Simulation summary

| compound | space group | system | theory | remark | result | experiment |
|---|---|---|---|---|---|---|
| trigonal Mg6Te5Se | P31m, #157 | - | GGA-PBEsol | - | ε_s 8 | - |
| rhombohedral Cd4SeTe3 | R3m, #160 | - | r²SCAN | - | length of lattice vector a 4.566 angstrom; c 44.69 angstrom | - |
| monoclinic Ni2GeSi | P2_1, #4 | (100) surface, d_slab = 9.2 Å | GGA-PBEsol | - | D(E) averaged from about 0.2 eV below to about 0.2 eV above E_F 0.379 states/eV per atom | - |
| WGeSi | - | (100) film, about 8 Å thick, with Pt for the outermost Ge | GGA-PBEsol | - | D(E) averaged from about 0.2 eV below to about 0.2 eV above E_F 0.708 states/eV per atom | - |
| WMoS3Se | P3m1 | As substituting for Se, 1 in 4 | PBE+D3(BJ) | doubtful | total spin moment m_s of the cell 0.384 Bohr magnetons; maximum atom-resolved spin moment 0.063 Bohr magnetons | - |
| Bi2FeAlO6 | R3 | Sn substituting for Bi (site 2 of 2), 1 in 8 | B3LYP | not the ground state | computed largest eigenvalue gap in the neighborhood of the Fermi level 1.848 eV; computed ε(lowest unoccupied) − ε(highest occupied) 0.812 eV; total spin moment m_s of the cell 19 Bohr magnetons; maximum atom-resolved spin moment 4.119 Bohr magnetons | - |
| orthorhombic titanium vanadium manganese boride Ti3VMn4B4 | Amm2, #38 | - | GGA-PBEsol | - | net spin moment 0.0 μB per atom | - |
| rhombohedral cadmium mercury telluride CdHgTe2 | R3m, #160 | (11-20) surface, d_slab = 7.0 Å | r²SCAN | - | electron affinity 4.0 eV | - |
| hexagonal sodium gold telluride NaAuTe | P6_3/mmc, #194 | (11-20) surface, d_slab = 4.7 Å | HSEsol | - | ionization potential (IP) 4.1 eV | - |
| half-Heusler TiPtGe | F-43m, #216 | Bi(Ge) defect, on 1 of 8 sublattice sites | GGA-PBE | - | length of lattice vector a 6.042 angstrom; average nearest-neighbor distance at the 4-coordinate dopant site 2.716 angstrom; ΔV_atom/V_atom 2.746 % | - |
| monoclinic titanium molybdenum nitride Ti4MoN5 | C2/m, #12 | - | PET-MAD-S 1.6 (machine-learned potential) | - | volume 10 Å^3/atom | - |
| Mg3ZnCd2O6 | Pm | - | MACE-MPA-0 (machine-learned potential) | - | G_Hill 33.12 GPa; Hill Young's modulus E_H 89.23 GPa; highest Γ-point phonon frequency of the simulation cell 544.7 1/cm; E_mix (ref. MgZnO2 and MgCdO2, both Pm) 2.607 meV atom⁻¹; Voigt-Reuss-Hill Poisson ratio ν_VRH 0.347; speed of sound (longitudinal, polycrystalline) 5.526 km s⁻¹ | - |
| B1 zinc monoxide | - | (001) surface, d_slab = 13.0 Å | GGA-PBE | - | E_surf 0.6 J/m^2 | - |
| tetragonal CuBiOTe | P4/nmm, #129 | - | GGA-PBE | - | ΔE_f -0.6 eV atom⁻¹ | - |
| cubic hafnium(IV) telluride (HfTe2) | Fd-3m, #227 | (001) surface, d_slab = 8.4 Å | r²SCAN | - | average nearest-neighbor distance 2.818 angstrom; geometric slab thickness excluding atomic radii 6.266 angstrom; minimum distance between any two atoms 2.775 angstrom | - |
| indium gallium nitride InGaN2 | - | (11-20) slab, ≈8-Å-thick layer with the outermost In substituted by As, indices in the ordered crystal's lattice basis | GGA-PBEsol | - | computed band gap E_g 1.2 eV | - |
| pyrite-type platinum diantimonide | Pa-3, #205 | (111) surface, d_slab = 3.7 Å | GGA-PBE | doubtful: the cells may differ in a second way, such as a distortion that only some of them made, so their differences needn't come from the stated change | D(E) averaged from about 0.4 eV below to about 0.4 eV above E_F 0.349 states/eV per atom | - |
| rhombohedral LaGaO3 | R-3c | (11-20) surface, 11.2 Å film | RPBE | - | computed min. direct gap 2.715 eV | bulk LaGaO3 (orthorhombic perovskite, Pnma): band gap = 4.4 eV |
| Ti2TaVSi4 | Pmm2 | Zr substituting for V, 1 in 4 | r²SCAN | - | ΔE_sub -0.2 eV | - |
| MgO | - | (001) film, about 10 Å thick, with Ni for the outermost Mg | optB86b-vdW | - | net spin moment 0.3 μB per atom | - |
| BN | Fmm2 | sheet, 4 layers | HSE06@PBE | - | computed band gap E_g 4.9 eV | BN (hexagonal, P63/mmc): band gap = 5.9 eV (monolayer, 298 K, approximate value) |
| orthorhombic Ga2AlNP2 | Imm2, #44 | (100) surface, d_slab = 5.5 Å | revPBE | doubtful: it includes the strain energy of another functional's geometry | E_surf 0.8 J/m^2 | - |
| trigonal Li2BaMgAsPO8 | P3, #143 | - | r²SCAN | doubtful: it includes the strain energy of another functional's geometry | ΔE_f -2.6 eV atom⁻¹ | - |
| rhombohedral MoIr intermetallic | R-3m, #166 | H(i) (q = 0) defect, 32-atom host supercell | GGA-PBEsol | - | maximum host-atom displacement 0.048 angstrom | - |
| orthorhombic platinum monogermanide | - | - | SCAN | - | D(E) averaged from about 0.2 eV below to about 0.2 eV above E_F 0.235 states/eV per atom | - |
| rhombohedral Bi2SeTe2 | R3m, #160 | freestanding sheet, layer count 1 | PBE+D3(BJ) | - | average nearest-neighbor distance 3.014 angstrom; thickness between the outermost atoms 7.444 angstrom; length of lattice vector a 4.269 angstrom | - |
| h-TiAl2 | - | - | EAM (force field) | - | volume 17 Å^3/atom | volume = 16.09 Å³/atom (diffraction) |
| Al5As2Sb3 | I-4m2 | - | LAK | doubtful: it includes the strain energy of another functional's geometry | ΔE_f -0.3 eV atom⁻¹ | - |
| cubic CoCuAl intermetallic | F-43m, #216 | (110) surface, d_slab = 7.7 Å | optB86b-vdW | - | D(E) averaged from about 0.2 eV below to about 0.2 eV above E_F 1.103 states/eV per atom | - |
| argentous oxide (Ag2O) | - | (111) slab, t ≈ 11 Å, outermost O atoms replaced with Se | r²SCAN | - | electron affinity 4.4 eV | - |
| monoclinic Ge2Si3 | C2/m, #12 | (100) surface, hydrogen-terminated film, 11.4 Å thick | PET-OMat-S (machine-learned potential) | - | surface energy γ relative to the bulk crystal and gas-phase H2 0.229 J/m^2 | - |
| monoclinic silicon(IV) oxide (SiO2) | C2, #5 | N(O) defect (site 5 of 5), 6.25% N substitution | HSE06@PBE | - | computed largest eigenvalue gap in the neighborhood of the Fermi level 3.842 eV; computed ε(lowest unoccupied) − ε(highest occupied) 2.652 eV; total spin moment m_s of the cell 1 Bohr magnetons; maximum atom-resolved spin moment 0.283 Bohr magnetons | undoped SiO2 (phase not stated): band gap = 8.95 eV |